{"formula": "defect chalcopyrite mercury selenogallate", "xc": "r²SCAN", "conduction-band effective mass [mₑ]": 0.14}
{"formula": "As1 Cu4 P3 Sn4", "sg": "P-43m, cubic", "xc": "PBE", "density of states within about 0.4 eV of the Fermi energy [states/eV per atom]": 0.291}
{"formula": "NiAs-type TiAs", "sg": "P63/mmc", "case": "+1.6% biaxial strain in the (0001) plane", "xc": "PBEsol", "lowest optical-branch frequency at the BZ center (negative for an imaginary mode) [cm^-1]": 188.9}
{"formula": "GeO", "case": "sheet", "xc": "GLLB-SC", "calculated E_g [eV]": 4.71}
{"formula": "L11 NiCu", "xc": "PBEsol", "average v_F [10⁵ m/s]": 3.557, "maximum atom-resolved spin moment [μ_B]": 0.227, "energy per atom referenced to the P4/mmm structure [meV atom⁻¹]": -37.67}
{"formula": "As2 P1 Pd4 Sb1 Sr2", "sg": "P4mm, tetragonal", "case": "(100) biaxial strain, ε = +0.8%", "xc": "PBE", "density of states within about 0.2 eV of the Fermi energy [states/eV per atom]": 0.442, "strain energy E_s [meV atom⁻¹]": 1.137, "average in-plane stress (tensile positive) [GPa]": 1.171}
{"formula": "SnSi3", "sg": "P-4m2", "case": "+1% biaxial strain in the (110) plane", "xc": "SevenNet-0 (machine-learned potential)", "strain energy E_s [meV atom⁻¹]": 1.420, "average in-plane stress (tensile positive) [GPa]": 0.966}
{"formula": "Ga1 Mn1 Pt2", "sg": "Fm-3m, cubic", "xc": "PBEsol", "remark": "doubtful: the cell is unstable against strain in DFT", "elastic stiffness c11 [GPa]": 158.8, "elastic stiffness c12 [GPa]": 222.7, "elastic stiffness c44 [GPa]": 81.29}
{"formula": "RuCoSi2", "sg": "P4/mmm", "case": "at 9 GPa", "xc": "PBEsol", "mean atomic volume [Å³ per atom]": 11.0}
{"formula": "WCrO6", "sg": "P4/mmm", "xc": "PET-OMat-S (machine-learned potential)", "mean atomic volume [Å³ per atom]": 13.8}
{"formula": "As1 S3 Tl3", "sg": "R3m, rhombohedral", "case": "(11-20) biaxial strain, ε = +2%", "xc": "HSE06@PBE", "calculated minimum direct band gap [eV]": 1.422}
{"formula": "aluminium arsenide", "sg": "P63/mmc, hexagonal", "xc": "PET-MAD-S 1.6 (machine-learned potential)", "mean atomic volume [Å³ per atom]": 22.0, "expt.": "AlAs (F-43m): volume 22.67 Å³/atom (diffraction)"}